Calculated properties

VCrO4-III, +0.8% biaxial strain parallel to (010) by PBEsol (remark: not the ground state) => hole effective mass (harmonic mean over directions) 1.751 m₀, highest spin moment of any atom 2.676 Bohr magnetons, strain energy 0.841 meV atom⁻¹, direction-averaged in-plane stress σip (positive for tension) 1.709 GPa; vs measured: unstrained VCrO4 (VCrO4 type, Cmcm): ordered moment 2.1 μB (for Cr, neutron diffraction)
trigonal AlIn2AsSb2 (No. 156) by PBE+D3 => mean density of states in a window of roughly ±0.2 eV centred on EF 0.045 states/eV per atom
tetragonal PtNi6Al intermetallic (No. 123) by PBE => net magnetic moment μ 0.27 μB per atom
tetragonal ordered AlP0.5As0.5 (No. 115) by PBEsol (remark: without LO-TO splitting) => highest optical phonon frequency at Γ 413 cm⁻¹
trigonal Sn3CO8 (No. 156) by PBE => enthalpy of formation -0.96 eV atom⁻¹
ZnSbCoO4 (P4322) by PBE+U => net magnetic moment μ 0.40 μB per atom
orthorhombic titanium tin oxide (Ti2SnO6) (No. 21) by r²SCAN => electron effective mass m* 1.38 m₀
trigonal rubidium hafnium fluoride (Rb2HfF6) (No. 164) by PET-MAD-S 1.6 (machine-learned potential) => cell volume per atom 17.0 Å³/atom; vs measured: volume 17.43 Å³/atom (diffraction)
rhombohedral ordered Sc0.5In0.5N (No. 166), +3% strain along the [0001] axis, no transverse cell relaxation by PBE => lowest zone-center optical phonon frequency (negative if imaginary) 105.3 cm⁻¹, average ε∞ 9.533, directionally averaged long-wavelength refractive index 3.087
trigonal MoWS3Se (No. 156), (0001) in-plane biaxial strain of +3%, no out-of-plane cell relaxation by GW (G0W0@PBE) => calculated bandgap 1.00 eV
bcc Fe, +1.5% [110] uniaxial strain by SCAN => calculated bandgap 0.00 eV; vs measured: unstrained Fe (Im-3m): band gap 0 eV (a metal, no gap)
Al5BN6 (R3), +1% biaxial strain in the (0001) plane, other dimensions held by PBE => calculated bandgap 4.19 eV